Simulation summary

| compound | space group | case | theory | remark | result | observed |
|---|---|---|---|---|---|---|
| trigonal MnCoPd | P3m1 | - | SevenNet-0 (machine-learned potential) | - | formation energy per atom 0.09 eV per atom | - |
| cubic SrNbO3 | - | under uniaxial strain of +1% in the [001] direction | revTPSS | doubtful | density of states within about 0.2 eV of the Fermi energy 0.236 states/eV per atom | - |
| rocksalt GdN | - | +1% biaxial strain parallel to (110) | r2SCAN+D3(BJ) | - | largest on-site spin moment 6.791 Bohr magnetons | GdN (Fm-3m): ordered moment 7 μB (film, 79.4 nm, for Gd, SQUID saturation magnetisation) |
| MgZn6O7 | Imm2 | +3% biaxial strain in the (001) plane | PBE+D3(BJ) | - | theoretical band-gap energy 0.85 eV | - |
| monoclinic GaTaS2Se2 | Pm | - | PBE+D3(BJ) | - | cell volume per atom 22.0 Å3/atom | - |
| Ti2AgIn | P4mm | - | r2SCAN+SOC | doubtful: it includes the strain energy of another functional's geometry | formation energy per atom -0.02 eV per atom | - |
| rhombohedral CuCrS2 | R3m | -1% biaxial strain parallel to (0001) | GGA-PBEsol | - | cell volume per atom 15.5 Å3/atom | unstrained CuCrS2 (R3m): volume 16.35 Å³/atom (300 K, diffraction) |
| trigonal CaZn2P2 | P-3m1 | -1.5% biaxial strain parallel to (10-10) | MACE-MPA-0+D3(BJ) (machine-learned potential) | without LO-TO splitting | ω_max(Γ) 310 cm^-1 | - |